First-principles data

* FeOCl-type TiOCl: HSE06 magnetic moment 0.00 μB/atom
* rhombohedral CsI₃ [R3̄m]: HSE06 theoretical band gap 2.42 eV [experiment: CsI3 (Pnma): band gap 1.79 eV (single crystal)]
* cubic AlCu [Pm3̄m]: r²SCAN magnetic moment 0.00 μB/atom
* Li2BeH4 [P21/c]: G₀W₀@r2SCAN theoretical excess of the least direct gap over the band gap by G0W0, before the exciton 0.00 eV
* monoclinic Bi₆Ag₂Te₅S₅ [Pm]: PBE theoretical band gap 0.18 eV
* monoclinic Hg₅RbCl₁₁ [C2/m]: r2SCAN+D3 magnetic moment 0.00 μB/atom
* rhombohedral Na₂AcCmPo₄ [R3̄m]: r²SCAN formation energy -1.32 eV/atom
* 2H-WSeS: r2SCAN+D4 density 8.40 g/cm³, energy above competing phases 7 meV/atom
* Mo2C [Pnnm]: PBE magnetic moment 0.00 μB/atom
* orthorhombic RhK₂O₂ [Immm]: r2SCAN+rVV10 density 4.42 g/cm³, energy above competing phases 45 meV/atom, cohesive energy 3.85 eV/atom, states at Fermi level 0.27 per eV per atom
* orthorhombic ZnIr₄B₃ [Pmmm]: PBE formation energy -0.26 eV/atom
* rhombohedral Be₃Mo [R3̄m]: r²SCAN shear modulus 164 GPa, Young's modulus 379 GPa
* GdTiNbO6 [P21/c]: r2SCAN+U largest atomic moment 6.87 μB, magnetisation 0.00 T, lead of parallel spins over the best other order -1 meV per magnetic atom
* tetragonal Cd₂MgTeS₂ [I4̄m2]: r²SCAN formation energy -0.97 eV/atom
* monoclinic Sr₂MnP₃O₁₁ [P2₁/c]: r2SCAN+U volume 12.7 Å³/atom
* orthorhombic Ga₂SrS₄ [Cccm]: G₀W₀@r2SCAN, before the exciton theoretical band gap by G0W0, before the exciton 4.56 eV
* monoclinic WAg₂O₄ [Cm]: HSE06 magnetic moment 0.00 μB/atom
* rhombohedral CoLaO₃, ion: H, by: interstitial: the learned potential PET-MAD (on structures that it relaxed and DFT didn't) migration barrier for interstitial H, by a learned potential 0.27 eV, migration barrier for interstitial H in all three directions, by a learned potential 0.36 eV
* cubic PtGdSb [F4̄3m]: r²SCAN magnetic moment 0.00 μB/atom
* rhombohedral Al₄Sc₃Ce [R3̄m]: r²SCAN bulk modulus 73 GPa
* tetragonal Ti₂YSr₃O₈ [P4mm]: r²SCAN (remark: the magnetic order is undecided) largest atomic moment 0.30 μB, magnetisation 0.04 T, size of the spin polarisation at Fermi level 67 %, lead of parallel spins over the best other order 1 meV per magnetic atom
* monoclinic EuPSe₃ [P2₁/c]: PBE formation energy -0.94 eV/atom
* monoclinic LiSbS₂ [C2/c]: HSE06 theoretical least direct gap 0.79 eV
* Ni7Ti2O11 [P-1]: r2SCAN+U density 5.73 g/cm³, energy above competing phases 50 meV/atom